First-principles data

| crystal | symmetry | system | experiment | method | remark | result |
|---|---|---|---|---|---|---|
| LiPO2 | P3m1, no. 156 | - | - | LDA | - | calculated smallest direct gap 2.096 eV |
| alpha-Zn3P2 | P42/nmc, no. 137 | - | volume = 18.59 Å³/atom (diffraction) | MACE-MPA-0+D3(BJ) (machine-learned potential) | - | volume 18.1 Å³ per atom |
| Zr2TiSiO8 | Cmm2, no. 35 | - | - | PBE | doubtful | mean electron mass 1.71 electron masses |
| Sr2LaNbO6 | I4/m, no. 87 | - | - | HSE06 | - | calculated band gap 4.57 eV |
| KZn2Ga | F-43m, no. 216 | - | - | PBEsol | - | lowest optical phonon at the zone centre (negative if imaginary) 73.06 cm⁻¹ |
| TaNb2Mo3Co7 | R3m, no. 160 | - | - | PBEsol | - | lattice constant a 4.744 Å; lattice constant c 25.43 Å; density 10.72 g/cm³; mean distance to the nearest neighbour 2.467 Å |
| Zr2PtNiSi4 | Pm, no. 6 | biaxially strained by -1% in the (001) plane | - | LDA | - | calculated band gap 0.00 eV |
| SnGe5 | Imm2, no. 44 | biaxially strained by +0.8% in the (100) plane | - | rev-vdW-DF2 | - | volume 26.4 Å³ per atom |
| Al3NPAs | P3m1 | - | - | LDA | - | density 3.222 g/cm³; mean distance to the nearest neighbour 2.146 Å; lattice constant a 3.630 Å; lattice constant c 9.074 Å; mean distance from the Al site to its first shell of neighbours 2.232 Å |
| TiRh | P4/mmm | - | a = 2.951, c = 3.354 Å (diffraction); TiRh (phase not stated): density = 8.31 g/cm³ | r²SCAN | - | lattice constant a 2.941 Å; lattice constant c 3.413 Å; density 8.481 g/cm³; mean distance to the nearest neighbour 2.690 Å; shortest distance from Rh to its first shell of neighbours 2.690 Å; longest distance from Rh to its first shell of neighbours 2.941 Å |
| AgFeBO3 | P-1, no. 2 | - | - | PBE+U | - | volume 11.9 Å³ per atom |
| HfN | P63/mmc, no. 194 | biaxially strained by -1% in the (0001) plane | - | PET-OMat-S (machine-learned potential) | - | energy relative to the unstrained cell 4.067 meV/atom; mean in-plane stress, positive in tension -5.643 GPa |